Calculated properties

Calculations on Mg5S4Te (space group I-4m2, tetragonal) with DFT-LDA yield a calculated Eg^dir of 1.911 eV.

With r2SCAN meta-GGA, we obtain for TiAgCuSn (space group F-43m) (on the lattice of TiRhCuSn) (remark: doubtful) an electronic DOS in a window of about ±0.2 eV centered on the Fermi energy of 0.663 states/eV per atom, a Fermi velocity averaged over the Fermi surface of 3.028 10⁵ m/s and a highest spin magnetic moment among all atomic sites of 0.183 μ_B.

With r2SCAN meta-GGA, we obtain for macedonite (PbTiO3) ([001], [100] shear strain component = +0.75%) (remark: without LO-TO splitting) a highest phonon wavenumber at q = 0 (without LO–TO splitting) of 741 1/cm. Experiment gives unstrained PbTiO3 (tetragonal, P4mm) a highest zone-centre phonon of 794 cm⁻¹ (single crystal, A1(LO3) mode, Raman).

Calculations on SnSi5 (space group Imm2, orthorhombic) (-3% strain applied along the [001] axis) with GFN1-xTB (tight binding) yield a mean atomic volume of 23.1 Å³ per atom.

Calculations on RuW2AlN4 (space group P3m1, trigonal) with r2SCAN meta-GGA yield an electronic DOS in a window of about ±0.2 eV centered on the Fermi energy of 0.535 states/eV per atom.

Calculations on orthorhombic AgAlO2 (+4.5% strain applied along the [001] axis) with SCAN0 yield a calculated Eg^dir of 3.508 eV.

Calculations on Ba2Cu2Cd2S5 (space group C2/m, monoclinic) (+1% strain applied along the [001] axis) with DD-RSH-CAM+SOC yield a calculated band-gap energy of 2.73 eV. Experimentally, unstrained Ba2Cu2Cd2S5 (C2/m) has a band gap of 2.21 eV (UV-vis diffuse reflectance).

Calculations on LaRu3B2 (space group P6/mmm) with HSE06 hybrid DFT yield a mean atomic volume of 13.4 Å³ per atom. In experiments on it, the volume is 13.63 Å³/atom (diffraction).

With r2SCAN meta-GGA, we obtain for Mg2Zn3Se4Te (space group R3m) a me* of 0.15 m_e.

With r2SCAN meta-GGA, we obtain for KHTe (space group P21/m, monoclinic) a me* of 0.68 m_e.

With r2SCAN meta-GGA, we obtain for LaCuAl2Ga (space group I4mm, tetragonal) (under biaxial strain of -3% in the (001) plane) an electronic DOS in a window of about ±0.2 eV centered on the Fermi energy of 0.254 states/eV per atom, a strain energy of 14.51 meV/atom and a mean in-plane stress (negative in compression) of -4.096 GPa.

With r2SCAN meta-GGA, we obtain for Mo3Co3Al2 (space group R32, rhombohedral) (at 8 gigapascals) a mean atomic volume of 12.8 Å³ per atom.